Computed values

AsBi$_{2}$Sb$_{5}$Ti$_{4}$ [#38], -1.2% equibiaxial strain in (010) by r2SCAN+D3(BJ)-ATM => volume 21.1 Å³ per atom
CaMgBiH (calcium magnesium bismuth hydride) [#129] by PET-OMAD-S (machine-learned potential) => energy of formation -0.58 eV per atom
GeN$_{2}$Sr [#122] by DFT (r2SCAN) => elastic constant C13 86.58 GPa, elastic constant C33 121.6 GPa, elastic constant C44 78.82 GPa, Poisson's ratio (Hill average) 0.280, longitudinal speed of sound in a polycrystal 6.124 km/s, transverse speed of sound in a polycrystal 3.385 km/s
Rh$_{4}$Pt intermetallic [#87], at the lattice parameters of Rh$_{4}$Ni by MACE-MPA-0 (machine-learned potential) (remark: without LO-TO splitting) => top optical phonon 226 cm⁻¹
CrAl$_{2}$ScN (chromium aluminum scandium nitride) [#123], at the lattice parameters of CrFe$_{2}$ScN by hybrid DFT (HSE06) => computed band gap 0.00 eV
AuIrO2 [P63/mmc], on the lattice of AuAlO2 by DFT (PBEsol) => lowest optical phonon at the zone centre (negative if imaginary) 10.44 cm⁻¹
GeNiPtSi [#26] by DFT (r2SCAN) => computed band gap 0.00 eV
W2Mo2Ir3Pt [Cmm2] by PET-OMat-S (machine-learned potential) => shear modulus (Hill average) 159.7 GPa, Young's modulus (Hill average) 407.2 GPa, Poisson's ratio (Hill average) 0.275, longitudinal speed of sound in a polycrystal 5.308 km/s, transverse speed of sound in a polycrystal 2.958 km/s, elastic Debye temperature 396.4 K
HfMo$_{4}$ intermetallic [#166] by DFT (r2SCAN) => volume 16.5 Å³ per atom
ScAlPAs [R3m], -1% biaxial strain in the (11-20) plane by hybrid DFT (HSE06) => computed smallest direct gap 2.207 eV
MgAg2SnS4 [P-42m] by DFT (PBEsol) => hole mass (harmonic mean over directions) 0.283 m_e, shear modulus (Hill average) 15.54 GPa, Young's modulus (Hill average) 42.98 GPa, elastic constant C11 72.52 GPa, elastic constant C12 55.72 GPa
PtRu$_{3}$ intermetallic [#221], at the lattice parameters of PtCu$_{3}$ by hybrid DFT (HSE06) => computed band gap 0.00 eV
Sr$_{4}$Ga$_{2}$Al intermetallic [#166] by DFT (r2SCAN) => density of states within about 0.2 eV of the Fermi level 0.744 states/eV per atom
Mo$_{2}$CuGa intermetallic [#47], at the lattice parameters of V$_{2}$CuGa by DFT (PBEsol) (remark: doubtful) => lowest optical phonon at the zone centre (negative if imaginary) 32.38 cm⁻¹
FeGaSi [F-43m] by DFT (r2SCAN) (remark: doubtful: a missing or small moment may come from starting with too little spin, or none) => volume 13.8 Å³ per atom
TiGe (titanium germanide) [#123] by DFT (PBEsol) => volume 15.3 Å³ per atom
RhPt$_{3}$ intermetallic [#139] by hybrid DFT (HSE06) => density of states within about 0.2 eV of the Fermi level 1.292 states/eV per atom, mean Fermi velocity 4.000 10⁵ m/s
TiPdAl intermetallic [#194] by SCAN+rVV10 => density of states within about 0.2 eV of the Fermi level 0.670 states/eV per atom
Hf$_{2}$AlSi$_{2}$ (hafnium aluminum silicide) [#71] by SG4 => volume 16.4 Å³ per atom
MgTiGa$_{2}$ intermetallic [#123], [001] axis strained uniaxially by +0.8% by hybrid DFT (HSE06) => volume 16.3 Å³ per atom
HfReS2Te2 [P3m1] by HISS+SOC => density of states within about 0.2 eV of the Fermi level 0.281 states/eV per atom
niobium monosulfide [#109] by r2SCAN+SOC => volume 15.6 Å³ per atom [experiment: NbS (P-6m2): volume = 15.55 Å³/atom (diffraction)]
HgSeSnTe [#26] by optB86b-vdW => density of states within about 0.2 eV of the Fermi level 0.286 states/eV per atom
TaCr$_{2}$N (tantalum chromium nitride) [#65] by SevenNet-l3i5 (machine-learned potential) (remark: doubtful: it relaxed to a cell whose proportions differ from the given one's by over 8%) => volume 11.7 Å³ per atom